First-principles data

According to vdW-DF-C09, Ge substituting for As (site 2 of 2) in Ga5P3As2 (Cm) (1 in 6) has a calculated widest band gap in the vicinity of the Fermi level of 1.085 eV and a calculated highest occupied to lowest unoccupied eigenvalue gap of 0.000 eV. In the lab, undoped GaAs0.4P0.6 (alloy, F-43m) shows a band gap of 2.1 eV (300 K).
According to HSE06, the (001) surface of N3WY (Cmcm) (6.0 Å film) has a calculated lowest direct bandgap of 3.723 eV.
At the mBJ level, Mg2O4Zr (I4_1/amd) shows a calculated widest band gap in the vicinity of the Fermi level of 6.365 eV and a calculated highest occupied to lowest unoccupied eigenvalue gap of 6.365 eV.
According to HSE06, Tl substituting for In (site 1 of 2) in RbAcIn2Br6 (R3) (1 in 6) (remark: doubtful: it includes the strain energy of another functional's geometry) has a substitution energy E_sub of -0.49 eV.
According to PBEsol, K3LaBr6 (R-3) has a V/N of 39.8 Å³/atom.
According to AM05, the Hg(Zn) defect (site 2 of 3) in GeIn3Sr2Zn4 (C222) (1 in 12) has a D(E) averaged from about 0.4 eV below to about 0.4 eV above EF of 0.364 states/eV per atom.
According to r2SCAN, the (110) surface of CoFeGaRh (F-43m) (4.1 Å film) has a D(E) averaged from about 0.2 eV below to about 0.2 eV above EF of 0.626 states/eV per atom and a max. atomic spin moment ms of 3.274 μ_B.
At the rVV10 level, germanium monotelluride (C2/m) shows a calculated band-gap energy of 0.00 eV. When GeTe (distorted rock salt, R3m) is measured, the band gap is 0.6 eV.